Calculated properties

| Formula | Symmetry | System | Theory | Remark | Computed Eg [eV] | lab value |
|---|---|---|---|---|---|---|
| defect chalcopyrite ZnGa2Se4 | I-4 | +0.75% shear strain between [110] and [001] | optB88-vdW | - | 1.27 | unstrained ZnGa2Se4 (defect chalcopyrite, I-4): band gap = 2.2 eV (298 K, approximate) |
| GaAlSb2 | R3m | +1% biaxial strain in the (0001) plane | HSE06@PBE | - | 0.62 | - |
| MoTiSe₃Te | P2₁/m | -1% uniaxial strain along [100] | r2SCAN+rVV10 | - | 0.00 | - |
| gallium aluminum antimonide (GaAl₄Sb₅) | Imm2 | +1.5% biaxial strain in the (100) plane | HSE06@PBE | doubtful: the k-mesh, or the interpolation on it, may be too coarse | 1.43 | Al0.8Ga0.2Sb (alloy, F-43m): band gap = 1.49 eV (300 K, cast ingot, p-type 8.6e17 to 2.8e18 cm-3, optical) |
| copper chromium sulfide (CuCrS₂) | R3m | -1% biaxial strain in the (0001) plane | DFT (LDA) | - | 0.00 | CuCrS2 (R3m): band gap = 0.83 eV (nanostructure, UV-vis-NIR absorption) |
| WMoSSe₃ | P3m1 | - | DFT-HSE06 | - | 1.27 | - |
| CaZnSeTe | R3m | - | HSE06@PBE | - | 1.38 | - |
| hafnium titanium oxide (HfTiO₄) | I4̄m2 | - | GW (G₀W₀@PBE) | - | 4.02 | HfTiO4 (orthorhombic, Pbcn): optical gap = 3.42 eV (nanostructure, nanocrystalline sputtered film, allowed indirect transition, optical transmission) |
| trigonal Te | - | +3.6% biaxial strain in the (0001) plane | DFT (LDA) | - | 0.00 | unstrained Te (P3121): band gap = 0.33 eV (0 K) |
| rhombohedral GeTe | - | +1.6% biaxial strain in the (11-20) plane, other dimensions held | DFT-PBEsol | - | 0.36 | unstrained GeTe (R3m): optical gap = 0.8 eV (crystalline, approximate absorption edge, probably Burstein-shifted above the true gap) |
| MgAg3 | Pm-3m | on the lattice of MgPd3 | WC | - | 0.00 | - |
| CoCuTe3 | C2/m | +2% biaxial strain in the (001) plane, other dimensions held | rev-vdW-DF2 | - | 0.00 | - |
| indium gallium phosphide (InGaP₂) | P3m1 | - | HSE06+D3(BJ) | - | 1.51 | InGaP2 (phase not stated): band gap = 1.83 eV (p-type layer in tandem cell) |
| lead hafnium niobium oxide (Pb₃HfNb₂O₉) | Cmmm | +1% biaxial strain in the (001) plane, other dimensions held | DFT-PBEsol | - | 0.00 | - |
| HfZrTiSiO₈ | P2 | +1% biaxial strain in the (100) plane | GLLB-SC | - | 4.85 | - |
| In₂SeS | P6̄m2 | - | PBE+D3(BJ) | - | 0.45 | - |
| delta-MgB₂H₈ | - | -1% biaxial strain in the (100) plane | HSE06@PBE | - | 6.58 | - |
| Ta₄S₃Se₅ | Pm | +1% biaxial strain in the (001) plane, other dimensions held | PBE+D3(BJ) | - | 0.00 | - |
| indium aluminum arsenide (InAl₅As₆) | Pmm2 | - | HSE06@PBE | - | 1.93 | - |
| indium gallium antimonide (InGa₅Sb₆) | Cm | - | rSCAN | - | 0.15 | - |
| zinc-blende PbSe | - | - | HSEsol | - | 0.93 | PbSe (NaCl type, Fm-3m): band gap = 0.26 eV (at L) |
| lanthanum scandium indium oxide (LaScIn₂O₆) | R32 | - | DFT-HSE06 | - | 4.30 | - |
| tantalum niobium sulfide (Ta₂Nb₄S₁₅) | Cm | - | rSCAN | - | 0.46 | - |
| hexagonal La₂O₃ | P3̄m1 | -3% biaxial strain in the (0001) plane, other dimensions held | HSE06@PBE | - | 5.66 | unstrained La2O3 (P-3m1): band gap = 5.5 eV (optical edge) |